formula, functional, theoretical Eg [eV], measured
AlB2-type chromium diboride, LDA, 0.00, "band gap = 0 eV (a metal, no gap)"